Compound & Space group & System & Theory & Calculated band gap [eV] & measured \\
\hline
LaSb$_3$Se$_6$ & P2$_1$/m, No. 11 & - & HSEsol & 1.12 & - \\
silver mercury aluminum selenide AgHg$_2$AlSe$_4$ & I$\bar{4}$, No. 82 & - & DFT-HSE06 & 0.92 & - \\
mercury neptunium oxide Hg$_2$NpO$_4$ & C2/c, No. 15 & - & r2SCAN+rVV10 & 1.68 & - \\
scheelite-type YVO$_4$ & I4$_1$/a, No. 88 & - & DFT-HSE06 & 4.40 & YVO4 (I41/amd): optical gap 4.0 eV (approximate absorption edge) \\
barium copper antimonide BaCuSb & P6$_3$/mmc, No. 194 & - & r2SCAN+rVV10 & 0.00 & - \\
tetradymite-type Sb$_2$Te$_2$Se & - & - & rev-vdW-DF2 & 0.28 & band gap 0.34 eV (296 K, optical transmission) \\
Zn$_{12}$Mo$_{11}$SeO$_{48}$ & C2, No. 5 & - & r2SCANh & 3.33 & - \\
monazite-type SrCrO$_4$ & - & - & an optimally tuned hybrid with spin-orbit coupling & 5.09 & band gap 2.44 eV \\
Ag$_2$MgGeTe$_4$ & I$\bar{4}$2m, No. 121 & - & DFT-HSE06 & 0.81 & - \\
Ti6AlC4 & Pmma & - & DFT-r2SCAN & 0.00 & - \\
Ca2ZnSi2O7 & P-421m & - & DD-r2SCANH with spin-orbit coupling & 7.87 & - \\
Sr16InRh7Ta8O48 & I4/m & - & r2SCANh & 2.63 & - \\
GaSiSe & R-3m & - & DFT-HSE06 & 1.59 & - \\
strontium bismuth iron sulfide Sr$_2$BiFeS$_5$ & Pnma, No. 62 & - & r2SCAN+rVV10 & 1.30 & - \\
indium sulfide In$_2$S$_3$ & R$\bar{3}$c, No. 167 & - & DD-RSH-CAM with spin-orbit coupling & 1.57 & In2S3 (beta, tetragonal, I41/amd): band gap 2.0 eV (single crystal, optical absorption) \\
Ag$_2$CuSbSe$_4$ & I$\bar{4}$, No. 82 & - & DFT-HSE06 & 0.29 & - \\
tetragonal SiS$_2$ & - & - & B3LYP & 4.82 & - \\
scandium platinum telluride Sc$_7$Pt$_2$Te$_2$ & Imm2, No. 44 & - & DFT-HSE06 & 0.00 & - \\
BaZn(SeO$_3$)$_2$ & P2$_1$/c, No. 14 & - & DFT-HSE06 & 5.12 & BaZn(SeO3)2 (monoclinic): optical gap 3.8 eV \\
PtAsS & Pca21 & - & DFT-HSE06 & 0.00 & - \\
Ag$_8$Cu$_8$Zn$_7$HfSn$_8$Se$_{32}$ & P1, No. 1 & - & r2SCAN+rVV10 & 0.00 & - \\
lead oxide Pb$_2$O$_3$ & P2$_1$/c, No. 14 & - & DFT-HSE06 & 1.99 & - \\
Zn3Ta2O8 & C2/c & - & DFT-HSE06 & 5.40 & band gap 4.5 eV (powder, UV-Vis diffuse reflectance) \\
hexagonal ZrP & P63/mmc & - & DFT-r2SCAN & 0.00 & - \\
Na$_2$In$_2$SiS$_6$ & Cc, No. 9 & - & DD-r2SCANH with spin-orbit coupling & 4.36 & band gap 3.27 eV (monoclinic) \\
YZn$_5$ intermetallic & P6/mmm, No. 191 & - & DFT-r2SCAN & 0.00 & - \\
cadmium aluminum bismuth telluride CdAlBiTe & R3m, No. 160 & - & evGW0 & 0.85 & - \\
Cs$_3$OI & P6$_3$/mmc, No. 194 & - & DFT-HSE06 & 2.94 & - \\
Li$_2$ZnGeO$_4$ & Pc, No. 7 & start: r²SCAN & GW (G0W0@r2SCAN) & 6.19 & - \\
barium hafnium nitride BaHfN$_2$ & P4/nmm, No. 129 & - & DD-RSH-CAM with spin-orbit coupling & 2.55 & band gap 2.17 eV (polycrystal, optical absorption edge) \\
SnSb$_2$Te$_3$ & P$\bar{3}$m1, No. 164 & - & r2SCAN+rVV10 & 0.00 & - \\
AgCuCdSiTe$_4$ & I$\bar{4}$, No. 82 & - & HSE06+D3 & 1.32 & - \\